{"formula": "KCo₂Se₂", "sg": "I4/mmm", "expt.": "ordered moment 0.6 μB (for Co, give or take 0.1, at 3.5 K, by neutron diffraction, on a powder)", "xc": "DFT (r2SCAN)", "largest spin magnetic moment in an atom-centered sphere [μ_B]": 2.06}
{"formula": "ZrV₄Ru₅", "sg": "P4/mmm", "xc": "DFT (r2SCAN)", "remark": "metallic, and in good metals electrons carry most of the heat", "ratio of bulk to shear moduli (K/G)": 2.58, "compressional wave velocity [km/s]": 6.13, "transverse speed of sound [km/s]": 3.10, "average sound velocity [km/s]": 3.47, "ΘD [K]": 427, "glass limit of κ_lat [W/(m·K)]": 1.2}
{"formula": "NaRaPO4", "sg": "P3m1", "xc": "DFT (r2SCAN)", "CBM effective mass [mₑ]": 0.45}
{"formula": "NiRh₄Ir₄", "sg": "I4/mmm", "xc": "DFT (r2SCAN)", "unscreened plasma frequency [eV]": 5.12, "square root of the mean-square Fermi velocity [×10⁵ m/s]": 3.43, "product of electrical resistivity ρ and carrier mean free path λ [×10⁻¹⁶ Ω m²]": 6.96, "smallest principal plasma frequency [eV]": 5.00, "maximum plasma frequency [eV]": 5.33, "product of resistivity and electron mean free path along the most favourable axis [×10⁻¹⁶ Ω m²]": 6.04}
{"formula": "Ti8FeNi3", "sg": "P4/mmm", "xc": "DFT (r2SCAN)", "elastic tensor component C11 [GPa]": 266, "elastic tensor component C12 [GPa]": 90.6, "elastic tensor component C13 [GPa]": 119, "elastic tensor component C33 [GPa]": 204, "elastic tensor component C44 [GPa]": 75.7, "elastic tensor component C66 [GPa]": 59.6}
{"formula": "Ba6BiTe2I3", "sg": "C2/m", "xc": "r2SCAN+rVV10", "calculated Eg [eV]": 0.00}
{"formula": "Rb₃AgMn₂Cl₉", "sg": "P3̄m1", "xc": "r2SCAN+U+rVV10", "atomic volume [Å³ per atom]": 25.4}
{"formula": "V6O5F19", "sg": "P1", "xc": "r2SCAN+U+rVV10", "calculated Eg [eV]": 1.76}